Simulation summary

Compound	Space group	System	Theory	Remark	Result	experiment
Cd6TeS4Se	Cm, No. 8	-	Stillinger-Weber (force field)	-	cell volume per atom 26.7 Å³ per atom	-
ordered Cs0.25K0.75HO	P1, No. 1	-	DFT (PBEsol)	-	cell volume per atom 14.5 Å³ per atom	-
IrCuAl2	P63mc, No. 186	-	DFT (PBEsol)	-	B0 159 GPa	-
Hg2Zn3Se4Te	R3m	-	DFT (r2SCAN)	-	cell volume per atom 26.5 Å³ per atom	-
rutile germanium oxide	-	+0.8% [110] uniaxial strain	DFT (PBEsol)	-	cell volume per atom 9.5 Å³ per atom	unstrained GeO2 (P42/mnm): volume = 9.22 Å³/atom (diffraction)
silver aluminium telluride	Pmn21, No. 31	(100) plane strained biaxially by +1.6%	DFT (PBEsol)	without LO-TO splitting	top zone-centre optical mode 344 cm-1	-
bcc vanadium metal	-	-1.5% [111] uniaxial strain	BLYP	-	average electron speed at the Fermi level 3.738 10⁵ m/s; isotropically averaged Drude plasma energy 7.948 eV; Drude plasma frequency for light polarized in the basal plane 7.927 eV; intraband plasma energy for polarisation parallel to the c axis 7.991 eV; orientationally averaged ρλ figure of merit 3.508 10⁻¹⁶ Ω m²; ρλ perpendicular to the c-axis 3.500 10⁻¹⁶ Ω m²	unstrained V (Im-3m): plasma energy = 4.9 eV (295 K, Drude fit), plasma energy = 5.16 eV (Drude fit by eye to infrared optical constants)
ScIn4GaN6	C2/m	-	hybrid DFT (HSE06)	-	E_f -0.13 eV atom⁻¹	-
ordered Mg0.25Cd0.5Zn0.25Se	R3m, No. 160	-	DFT (PBEsol)	-	computed minimum vertical band gap 0.795 eV	-
HfMo3CN3	Amm2, No. 38	-	PBEsol+DMFT	-	maximum PM-phase persistent d-shell moment 0.124 Bohr magnetons; largest instantaneous d-shell magnetic moment 1.691 Bohr magnetons; quasiparticle mass enhancement 1.123	-
Rh2CuAl	Fm-3m, No. 225	-	DFT (PBEsol)	-	density of states N(E) averaged over approximately EF ± 0.2 eV 0.999 states/eV per atom; average electron speed at the Fermi level 3.409 10⁵ m/s	-
In2Al2PBi3	P-4m2	-	PET-OMAD-S (machine-learned potential)	-	C44 27.29 GPa; Voigt-Reuss-Hill Poisson ratio ν_VRH 0.295; longitudinal wave velocity of the polycrystalline aggregate 3.374 km/s; S-wave velocity of the polycrystalline material 1.820 km/s; Debye temperature from elastic constants 191.5 K	-
GaAlSb2	R3m	at 4 GPa	GLLB-SC	-	computed energy gap 1.01 eV	-
cubic perovskite caesium calcium chloride	-	-	MS-PBEl	-	E_f -2.34 eV atom⁻¹	-
cadmium polonide	F-43m, No. 216	-	r2SCAN+rVV10+SOC	-	cell volume per atom 38.2 Å³ per atom	volume = 37.01 Å³/atom (diffraction)
YMoN3	Ama2, No. 40	-	AM05	-	relative permittivity εr (electronic contribution, averaged over directions) 8.387; polarization-averaged long-wavelength refractive index 2.896	-
ZrNi2Cu3	P6/mmm, No. 191	-	DFT (PBEsol)	-	lowest Γ-point phonon frequency excluding acoustic modes (imaginary reported as negative) 40.99 cm-1	-
SrCaSn2O6	Imm2	-	DFT (r2SCAN)	-	CBM effective mass 0.36 m_0	-
K2TeCl4I2	I4/m	-	DFT (PBEsol)	-	direction-averaged hole mass mh (harmonic mean) 1.469 m_0; Hill-averaged shear modulus GH 4.37 GPa; E_Hill 11.31 GPa; C11 13.39 GPa; C12 3.64 GPa	-
Zn6SeS5	P-62m, No. 189	-	HSEsol	-	computed energy gap 1.15 eV	-
HfGaS	P4/nmm, No. 129	-	PET-OMAD-S (machine-learned potential)	-	lowest Γ-point phonon frequency excluding acoustic modes (imaginary reported as negative) 85.64 cm-1	-
Y2SiTe	I41/amd	-	MACE-MPA-0 (machine-learned potential)	-	Hill-averaged shear modulus GH 38.02 GPa; E_Hill 93.59 GPa; C11 141.1 GPa; C12 14.37 GPa; C13 17.15 GPa; C33 141.9 GPa	-
ZrVCSi	P-3m1, No. 164	-	optB88-vdW	-	density of states N(E) averaged over approximately EF ± 0.2 eV 0.443 states/eV per atom	-
Ag4Cu4BiSb3	P-43m	-	PBEsol+D3(BJ)	doubtful: it includes the strain energy of another functional's geometry	excess enthalpy over a mechanical mixture of F-43m AgCuSb and F-43m AgCuBi 1.151 meV per atom	-